L21 GaNbRu$_2$ by r²SCAN => B$_0$ 252 GPa
triclinic Li$_2$SO$_4$·H$_2$O in P1 by r²SCAN => B$_0$ 41 GPa; vs expt.: Li2SO4(H2O) (P21): bulk modulus = 31.3 GPa (single crystal, 298 K, Reuss value from measured single-crystal elastic constants)
tetragonal In$_5$LiMg in P4/mmm by r²SCAN => B$_0$ 38 GPa
rock-salt HfN in Fm-3m by r²SCAN => B$_0$ 284 GPa; vs expt.: bulk modulus = 260 GPa
monoclinic AsO$_8$PTb$_2$ in Pc by r²SCAN => B$_0$ 131 GPa
alpha-H$_2$Mg by r²SCAN => B$_0$ 53 GPa; vs expt.: bulk modulus = 45 GPa (TiO2 type)
Ga5 O14 Pb1 Sm3 in No. 143 by r²SCAN => B$_0$ 137 GPa
Dy2Sc2S5 in C2/m by r²SCAN => B$_0$ 82 GPa
monoclinic Au$_2$O$_4$Zn in P2$_1$/c by r²SCAN => B$_0$ 116 GPa
rhombohedral Al$_3$B$_3$BeO$_{12}$Th in R32 by r²SCAN => B$_0$ 198 GPa
orthorhombic B$_6$GdMnNi in Imm2 by r²SCAN => B$_0$ 221 GPa
Cs2RbBiF6 in P21/c by r²SCAN => B$_0$ 30 GPa
LiB3 in P6/mmm by r²SCAN => B$_0$ 115 GPa
NaHo3Ni4B16 in I-4m2 by PBEsol => B$_0$ 189 GPa
tetragonal MoPSi in P4/nmm by r²SCAN => B$_0$ 190 GPa
He2MgNiF6 in R-3 by r²SCAN+U => B$_0$ 66 GPa
rhombohedral LiO$_6$TaTe in R3 by r²SCAN => B$_0$ 125 GPa
FeSi-type CoSi by r²SCAN => B$_0$ 247 GPa; vs expt.: bulk modulus = 207 GPa
cubic N$_4$NaZr$_3$ in Pm-3m by r²SCAN => B$_0$ 232 GPa
cubic BeCuPd$_2$ in Fm-3m by PBEsol => B$_0$ 191 GPa
orthorhombic B$_6$Co$_2$Th in Immm by r²SCAN => B$_0$ 242 GPa
NdTaO4 in C2/c by r²SCAN => B$_0$ 148 GPa
orthorhombic NiSiW in Cmcm by r²SCAN => B$_0$ 290 GPa
orthorhombic BMoNi$_2$ in Pnma by r²SCAN => B$_0$ 287 GPa
ThNi2B6 in Immm by r²SCAN => B$_0$ 232 GPa
Tl3AsO4 in P-3 by r²SCAN+rVV10 => B$_0$ 15 GPa
MgZn3O4 in Pm-3m by r²SCAN => B$_0$ 186 GPa
Cs3BeIBr4 in I4/mcm by r²SCAN+rVV10 => B$_0$ 14 GPa
trigonal Al$_3$BeC$_4$Ta in P-3m1 by r²SCAN => B$_0$ 190 GPa
monoclinic LiMo$_2$O$_8$Tb in C2 by r²SCAN => B$_0$ 74 GPa
orthorhombic H$_4$PtSr in Immm by r²SCAN => B$_0$ 42 GPa
monoclinic FrO$_6$TaU in P2/c by r²SCAN => B$_0$ 97 GPa